Q: What does HSE06+D3(BJ) give for C3H6N10Te3 in P1 (at 2 gigapascals)?
A: The calculated band gap is 0.00 eV.

Task: estimate the GW (G₀W₀@HSE06) result for CaAg2S2 in P-3m1 (at 20 gigapascals).
Answer: calculated band gap 2.37 eV

Q: What does MVS give for CdTiO3 in Pnma?
A: The calculated band gap is 2.66 eV.
In the lab, it shows a band gap of 2.8 eV (powder, diffuse reflectance).

Task: estimate the r2SCANh result for Cu2CrSe4 in I-42m (ε = +2% along [001], all other strain components zero).
Answer: calculated band gap 0.77 eV

Q: What does GW (G₀W₀@PBE) give for Si in C2/m (+3.6% biaxial strain in the (010) plane, other dimensions held)?
A: The calculated band gap is 1.13 eV.
When unstrained Si (crystalline, Fd-3m) is measured, the band gap is 1.1 eV.

Q: What does PBEsol give for Fe3Se4 in C2/m?
A: The calculated band gap is 0.00 eV.
In the lab, Fe3Se4 (C2/m) shows a band gap of 0 eV (metallic, no gap).

Task: estimate the LDA result for InAlPAs in P3m1 (ε_[1-100] = +3%, uniaxial).
Answer: calculated band gap 0.62 eV

Task: estimate the B1WC result for As4SeO7 in P-1.
Answer: calculated band gap 3.52 eV

Task: estimate the r2SCAN result for Mg2SnSiAs4 in I-42m.
Answer: calculated band gap 0.38 eV

Task: estimate the DD-r2SCANH result for Si2CN4 in Aea2 (under biaxial strain of -4.5% in the (010) plane).
Answer: calculated band gap 7.14 eV

Task: estimate the r2SCAN result for Pd6Au5Cd in P2/m.
Answer: calculated band gap 0.00 eV

Task: estimate the GW (G₀W₀@HSE06) result for Ca3Mg2Cu2P4 in P-3m1.
Answer: calculated band gap 1.14 eV

Q: What does r2SCAN give for Cr4NiGaC2 in P-6m2 (ε_[11-20] = -0.75%, uniaxial)?
A: The calculated band gap is 0.00 eV.

Q: What does LDA+U give for Cs2FeBrF6 in I4/mmm (spins ferromagnetic)?
A: The calculated band gap is 1.08 eV.

Task: estimate the PBEsol+DMFT result for Nb2CSb MAX phase.
Answer: calculated band gap 0.00 eV

Q: What does MGGAC give for Ba2In5Al3 in P-4m2 (under biaxial strain of -1.5% in the (001) plane)?
A: The calculated band gap is 0.00 eV.